First-principles data

[TPSS] rock-salt NaH: hole mass (harmonic mean over directions) = 1.534 m_e
[PBE+D3(BJ)] Mo2Se3Te (Imm2): lattice constant a = 3.333 Å, lattice constant b = 26.09 Å, lattice constant c = 5.762 Å, density = 7.378 g/cm³, mean distance to the nearest neighbour = 2.559 Å, shortest distance from Se to its first shell of neighbours = 2.522 Å
[DFT (LDA)] Ru2PS (Pmm2): volume = 13.9 Å³ per atom
[DFT-PBE] ordered Ta0.5Nb0.5C (P-6m2, No. 187), at 20 GPa: calculated band gap = 0.00 eV
[PET-OMat-S (machine-learned potential)] MgCdZn2S4 (Amm2, No. 38): bulk modulus = 61 GPa
[DFT-PBEsol] TaNbMo2Ir4Si4 (Pm, No. 6), -2.4% biaxial strain in the (001) plane, other dimensions held (remark: doubtful): energy relative to the unstrained cell = 34.52 meV/atom
[PBE+U] rutile-type NiF2: volume = 11.5 Å³ per atom [lab value: volume 11.12 Å³/atom (diffraction)]
[DFT-PBE] ordered Cd0.25Zn0.75Te (Amm2, No. 38), +2.4% uniaxial strain along [001]: volume = 31.1 Å³ per atom
[DFT-PBE] Ni2Ag3Cu2Ga (Pmmm): energy of formation = 0.05 eV per atom
[r²SCAN+D3(BJ)] CdSnCu2O4 (C2, No. 5): largest spin moment on one atom = 0.594 μB
[PBE+D3(BJ)] ZrS2 (P6_3/mmc, No. 194): energy relative to the Fm-3m structure = -42.26 meV/atom
[SevenNet-l3i5 (machine-learned potential)] Ag7Cu5Sn3Sb (Pmm2, No. 25), +1.12% shear strain between [001] and [010]: energy relative to the unstrained cell = 0.046 meV/atom, shear stress = 0.079 GPa
[PET-OMat-S (machine-learned potential)] Fe2CoPt2Ir3 (Pmm2, No. 25): shear modulus (Hill average) = 125.1 GPa, Young's modulus (Hill average) = 253.6 GPa
[PBE+D3(BJ)] In9Al2GaTe3Se9 (P31m, No. 157), +1% biaxial strain in the (0001) plane: strain normal to the (0001) plane = -0.575 %
[DFT-PBE] ordered Au2Sb0.25As0.75 (Amm2, No. 38): density = 13.21 g/cm³, mean distance to the nearest neighbour = 2.700 Å, lattice constant a = 4.231 Å, lattice constant b = 8.318 Å, lattice constant c = 13.73 Å, mean distance from the Au site to its first shell of neighbours = 2.983 Å
[DFT-r2SCAN] CuScSiO4 (I212121), at 3 GPa: volume = 11.2 Å³ per atom
[PW91] In2GaAlN4 (Aem2) (remark: doubtful: it includes the strain energy of another functional's geometry): energy of formation = -0.42 eV per atom
[DFT-PBEsol] ordered ZnS0.5Se0.5 (P-4m2, No. 115): volume = 20.8 Å³ per atom
[SevenNet-l3i5 (machine-learned potential)] Ba2TiSnSe6 (P4/mmm, No. 123) (remark: without LO-TO splitting): top optical phonon = 233 cm⁻¹
[DFT (LDA)] VSeTe (P-6m2, No. 187), -2.4% biaxial strain in the (0001) plane: density of states within about 0.2 eV of the Fermi level = 0.914 states/eV per atom, spin polarisation near the Fermi level = -13.74 %, largest spin moment on one atom = 0.592 μB
[DFT (LDA)] AsF5 (I4/m, No. 87): calculated band gap = 3.85 eV
[RPBE] TaMoC2 (R-3m, No. 166): density of states within about 0.2 eV of the Fermi level = 0.438 states/eV per atom, mean Fermi velocity = 5.842 10⁵ m/s
[DFT-PBEsol] ordered Sc0.75Al0.25N (R-3m, No. 166): density = 4.317 g/cm³, mean distance to the nearest neighbour = 2.176 Å, lattice constant a = 3.100 Å, lattice constant c = 30.21 Å, mean distance from the Al site to its 6 nearest neighbours = 2.113 Å
[DFT (LDA)] Al4AsP3 (P-43m): lowest optical phonon at the zone centre (negative if imaginary) = 115.3 cm⁻¹
[DFT-PBE] In2GaAlSe6 (R3, No. 146), -1.5% uniaxial strain along [11-20], other dimensions held: mean distance to the nearest neighbour = 2.590 Å, shortest distance from In to its first shell of neighbours = 2.680 Å, longest distance from In to its first shell of neighbours = 2.927 Å
[PET-OMat-S (machine-learned potential)] InGaAs2 (P3m1): bulk modulus = 49 GPa
[DFT-HSE06] CrI2 (P2_1, No. 4), -3% uniaxial strain along [100]: calculated band gap = 2.11 eV
[DFT-r2SCAN] Sc2AlN3 (P-3m1, No. 164) (remark: without LO-TO splitting): top optical phonon = 718 cm⁻¹
[DFT-PBEsol] SrCdBiF (P4/nmm, No. 129), on the lattice of SrCdSbF: mean distance to the nearest neighbour = 2.732 Å, mean distance from the Bi site to its 4 nearest neighbours = 2.941 Å
[LAK] CaY2CrO6 (R-3, No. 148): density of states within about 0.2 eV of the Fermi level = 0.517 states/eV per atom, spin polarisation near the Fermi level = 100 %, largest spin moment on one atom = 2.115 μB
[RPBE] Mo, +1.5% biaxial strain in the (001) plane, other dimensions held: density of states within about 0.2 eV of the Fermi level = 0.638 states/eV per atom, mean Fermi velocity = 7.626 10⁵ m/s
[DFT-PBE] Sr2Hf7O16 (R-3, No. 148), -0.75% biaxial strain in the (0001) plane: strain normal to the (0001) plane = 0.568 %